DFT results

The (1 0 0) face of CoGeNiSi (P21) (film thickness 4.5 Å) was studied in PW91, where its density of states within about 0.2 eV of the Fermi energy equals 0.621 states/eV per atom.
Within r²SCAN, the neutral B interstitial in cubic Laves phase Mo2Zr (supercell size: 24 atoms) is found to have a displacement d_max of the most displaced host atom of 0.605 Å.
antifluorite K2S was studied in PET-OMat-S+D3(BJ) (machine-learned potential), where its polycrystalline shear modulus in the Voigt-Reuss-Hill approximation equals 8.60 GPa, its polycrystalline Young's modulus (Hill) equals 22.66 GPa, its C11 equals 34.28 GPa, its C12 equals 13.85 GPa, its C44 equals 7.67 GPa and its Voigt-Reuss-Hill Poisson ratio ν_VRH equals 0.317.
Within PET-OMAD-S (machine-learned potential), Al3BN4 (Pm) is found to have a V/N of 9 A^3/atom.
Within r²SCAN, NbV3O8 (P2/m) is found to have a density of states within about 0.4 eV of the Fermi energy of 0.407 states/eV per atom, a spin polarization near EF of 98.89 % and a maximum local spin moment of 1.549 Bohr magnetons.
Within r²SCAN, Mo on the vanadium site in CTaV (P-3m1) (1 in every 8 substituted) is found to have a length of lattice vector a of 3.031 Å, a lattice parameter c of 9.430 Å, a mean dopant–neighbour distance over the 3 closest atoms of 2.113 Å and a change in average atomic volume of 0.790 %.
Within PBE, Cl3HRb4 (P4/mmm) is found to have a CBM effective mass of 0.51 m_e.
The (1 0 0) face of AsNiRh (P4/nmm) (film thickness 8.9 Å) was studied in LDA (remark: doubtful: it includes the strain energy of another functional's geometry), where its γ_surf equals 2.1 J m⁻².
Within PBE, CdGaInO4 (Imma) is found to have a length of lattice vector a of 6.282 Å, a b-axis lattice constant of 6.499 Å and a lattice parameter c of 9.051 Å.
The (1 0 1) face of rutile GeO2 (P42/mnm) (film thickness 7.3 Å) was studied in r²SCAN, where its mean nearest-neighbor separation equals 1.777 Å, its slab thickness d between the centres of the outermost atoms equals 6.671 Å and its minimum interatomic distance equals 1.736 Å.
A neutral Mo-site vacancy in MoN2Ru (P63/mmc) (32-atom simulation cell, with respect to the elemental phases) was studied in PET-MAD-S 1.6 (machine-learned potential), where its defect formation enthalpy ΔHf equals -0.3 eV.
Within RPBE, a neutral Ga-on-In antisite (site 2 of 2) in In2GaAl2As5 (Cm) (30-atom cell, from the pure elements) (remark: doubtful: it includes the strain energy of another functional's geometry) is found to have a defect formation enthalpy ΔHf of -0.7 eV.
A sheet of In4Se3S (Cm) (2 layers) was studied in r2SCAN+D3(BJ), where its cleaving energy equals 0.3 J m⁻².
A neutral Ge-on-Si antisite defect (site 4 of 4) in GePt2Si (Pm) (supercell size: 32 atoms) was studied in r²SCAN, where its density of states within about 0.4 eV of the Fermi energy equals 0.246 states/eV per atom.
Within AM05, the (1 0 1) face of NbNiSi (P42/mmc) (film thickness 6.6 Å) is found to have a density of states within about 0.2 eV of the Fermi energy of 1.048 states/eV per atom.
The (1 0 0) face of CuHfZr (I4mm) (film thickness 4.7 Å) was studied in r2SCAN+SOC, where its workfunction equals 3.6 eV.
Within PBEsol, a 2D form of HfSSe (C2/m) (3-layer) is found to have a VBM depth below vacuum of 5.8 eV.
Within r2SCAN0, Cl on the S site (site 1 of 2) in Al4S2SeTe (P3m1) (1 in every 8 substituted) (remark: doubtful) is found to have a M_tot per cell of 0.500 Bohr magnetons and a maximum local spin moment of 0.023 Bohr magnetons.
Sb2Se3 (Pnma) was studied in PBE0@PBE, where its calculated band gap equals 1.9 eV. Experiment gives it a band gap of 1.2 eV (orthorhombic).
Ge4HfO16Si2Sn (Cm) was studied in PBE, where its V/N equals 10 A^3/atom.
The (001) surface of PtSn4 (Ccce) (12.8 Å film) was studied in r²SCAN, where its workfunction equals 4.4 eV. In experiments on PtSn4 (orthorhombic PtSn4, Ccce), the work function is 4.7 eV (film, (010) face, photoemission secondary electron cut-off).
Mg substituting for Ga in Zn3GaAlO6 (R3m) (1 in 4) was studied in PBEsol+D3(BJ) (remark: doubtful), where its M_tot per cell equals 0.255 Bohr magnetons and its maximum local spin moment equals 0.051 Bohr magnetons.
The (11-20) surface of LaAgCu (P-6m2) (9.2 Å film) was studied in PBE, where its density of states within about 0.2 eV of the Fermi energy equals 0.911 states/eV per atom.
In2AlGaP3As (Pm) was studied in LDA, where its calculated band gap equals 0.2 eV.
α-Sn (Fd-3m) was studied in GFN1-xTB (tight binding), where its V/N equals 34 A^3/atom. Measurements on it find a volume of 34.19 Å³/atom (diffraction).
Ti on the Ga site (site 1 of 5) in AlAs6Ga5 (P3m1) (1 in every 15 substituted) was studied in RPBE (remark: doubtful: it includes the strain energy of another functional's geometry), where its substitution energy E_sub equals 0.4 eV.
Within PBE, a neutral Se-site vacancy (site 5 of 6) in Hf3Se6Te2Zr (Pm) (24-atom simulation cell, with respect to the elemental phases) (remark: doubtful: it includes the strain energy of another functional's geometry) is found to have a defect formation enthalpy ΔHf of 3.7 eV.
HgTe (F-43m) was studied in PBEsol+D3, where its V/N equals 33 A^3/atom. In experiments on it, the volume is 34.01 Å³/atom (diffraction).
Within r2SCAN+rVV10, a neutral S interstitial in MnS (I-4m2) (32-atom cell, Mn-rich) (remark: doubtful: it includes the strain energy of another functional's geometry) is found to have a defect formation enthalpy ΔHf of 4.4 eV.
Re8TiZr3 (P3m1) was studied in r²SCAN, where its mass density equals 14.69 g/cm3, its mean nearest-neighbor separation equals 2.730 Å, its length of lattice vector a equals 5.248 Å, its lattice parameter c equals 8.586 Å, its mean interatomic distance between zirconium and its 16 nearest neighbouring atoms equals 3.113 Å and its mean interatomic distance between titanium and its 16 nearest neighbouring atoms equals 3.098 Å.
hexagonal close-packed Zr was studied in PBE, where its density of states within about 0.2 eV of the Fermi energy equals 0.998 states/eV per atom.
The (1 0 0) face of B2FeNi (Pmn21) (film thickness 9.2 Å) was studied in PBE (remark: doubtful), where its calculated band gap equals 0.0 eV.